Computed values

| crystal | space group | case | experimental value | functional | remark | result |
|---|---|---|---|---|---|---|
| Mg2InHf3Ir6 | Immm, No. 71 | - | - | vdW-DF | - | D(E) averaged from about 0.4 eV below to about 0.4 eV above E_F 0.273 states/eV per atom |
| NaAcSbH | P-6m2, No. 187 | - | - | TASK | - | electron effective mass m* 0.28 m0 |
| PtPdS4 | P21/c, No. 14 | on the lattice of PtPdSe4 | - | optB86b-vdW | - | computed E_g 0.00 eV |
| GdCuMnGe2 | I-4m2, No. 119 | -1.2% biaxial strain in the (100) plane | - | PBEsol+U | - | total magnetic moment per atom 2.04 μB per atom |
| Al2Te3 | Cc, No. 9 | at 2 GPa | - | r²SCAN+D3(BJ) | - | volume per atom 29.9 Å3/atom |
| Be3HgS3Se | R3m, No. 160 | - | - | PET-MAD-S 1.6+D3(BJ) (machine-learned potential) | - | polycrystalline shear modulus in the Voigt-Reuss-Hill approximation 39.88 GPa; Hill-averaged Young's modulus 102.5 GPa; single-crystal elastic constant C11 124.4 GPa; single-crystal elastic constant C12 46.42 GPa; single-crystal elastic constant C13 49.78 GPa; single-crystal elastic constant C33 189.4 GPa |
| Ba2SrMn2O8 | R-3m, No. 166 | - | - | PBEsol+SOC | - | max. atomic spin moment m_s 1.564 μ_B; max. abs. orbital moment on a single atom 0.033 μ_B |
| hcp Ru | - | -1.5% uniaxial strain along [0001] | - | DFT-r2SCAN | doubtful | strain energy 5.542 meV atom⁻¹ |
| Cs2Ag2TiS4 | C222, No. 21 | - | Cs2Ag2TiS4 (P42/mcm): volume 27.35 Å³/atom (153 K, diffraction) | PET-MAD-S 1.6 (machine-learned potential) | - | volume per atom 28.2 Å3/atom |
| PdCuNiSn2 | P3m1, No. 156 | - | - | DFT-HSE06 | - | formation energy -0.29 eV/atom |
| HfPdIn | P63/mmc, No. 194 | - | - | DFT-PBEsol | - | ρλ along the c-axis 5.148 10⁻¹⁶ Ω m² |
| Y3NiGa3Si2 | P-62m, No. 189 | - | - | SevenNet-0 (machine-learned potential) | without LO-TO splitting | maximum zone-center phonon frequency (no LO-TO splitting) 238 cm-1 |